First-principles data

formula & symmetry & system & method & remark & calculated E$_{gap}$ [eV] & experiment \\
\hline
Ge$_{3}$SiO$_{8}$ & Immm, #71 & -1.2% uniaxial strain along [100] & PBE0@PBE & - & 4.65 & - \\
Lu$_{3}$NiGa$_{5}$ & P$\bar{6}$2m, #189 & - & GGA-PBEsol & - & 0.00 & - \\
anti-Ruddlesden-Popper Sr$_{4}$P$_{2}$O & - & +3% biaxial strain in the (001) plane & HSE06@PBE & - & 1.91 & - \\
Ga4Se3S & P3m1 & - & PBE+rVV10L & - & 0.90 & - \\
beta′-molybdic anhydride & - & - & r²SCAN & - & 1.96 & MoO3 (α): band gap 3.0 eV (approximate, reported values vary from 2.7 to 3.2 eV) \\
Pb2ZrHfO6 & Pmm2 & +1.6% uniaxial strain along [001] & HSE06@PBE & - & 3.24 & - \\
As$_{2}$Te$_{2}$O & R3m, #160 & - & mBJ & - & 0.00 & - \\
SnPtS4 & P-3m1 & +2% biaxial strain in the (0001) plane & r2SCAN+rVV10 & - & 0.87 & - \\
ScGaB$_{2}$N$_{4}$ & Amm2, #38 & - & HSE03 & doubtful: the step to a band edge, which was taken from another method's bands, may not hold here & 2.98 & - \\
PbCd$_{4}$Se$_{5}$ & Imm2, #44 & - & LDA & - & 1.21 & - \\
V3CrO8 & Cmmm & +1.5% biaxial strain in the (001) plane, other dimensions held & HSE & - & 0.00 & - \\
ThOSe & P4/nmm & - & PBE0 & - & 2.15 & band gap 1.65 eV (single crystal, single-crystal optical absorption) \\
CuInC$_{2}$O$_{6}$ & R$\bar{3}$, #148 & at 1.5 GPa & HSE & - & 2.09 & - \\
Li$_{2}$TaNbO$_{6}$ & R$\bar{3}$, #148 & +1.2% biaxial strain in the (0001) plane & PBE0@PBE & - & 5.36 & - \\
GaBAsP & R3m & +1.5% uniaxial strain along [1-100] & GW (G₀W₀@PBE) & - & 1.32 & - \\
YInN$_{2}$ & R$\bar{3}$m, #166 & - & HSE06@PBE & - & 2.77 & - \\
GaAl$_{5}$P$_{3}$Sb$_{3}$ & Cm, #8 & +2% uniaxial strain along [010] & LDA & - & 0.00 & - \\
Al$_{4}$PAsSb$_{2}$ & P1, #1 & - & LDA & - & 0.64 & - \\
iron(III) phosphide (FeP) & F$\bar{4}$3m, #216 & - & GGA-PBEsol & - & 0.00 & - \\
CuPt-type InGaP$_{2}$ & - & at 1 GPa & HSE06@PBE & - & 1.53 & Ga0.5In0.5P (CuPt-ordered, R3m) at ambient pressure: band gap 1.85 eV (298 K, ordered alloy, smallest gap observed) \\
Ge$_{2}$SSe & Pmn2$_{1}$, #31 & - & HSE06@PBE & - & 1.24 & Ge2SSe (alloy, Pnma): band gap 1.28 eV (optical absorption) \\
disodium acetylide (NaC) & I4$_{1}$/acd, #142 & +1.5% biaxial strain in the (001) plane & GGA-PBE & - & 3.45 & - \\
Cd2OTe & P3m1 & - & HSE & - & 0.00 & - \\
Ba$_{2}$PbSnF$_{8}$ & P4mm, #99 & - & HSE06@PBE & - & 4.28 & - \\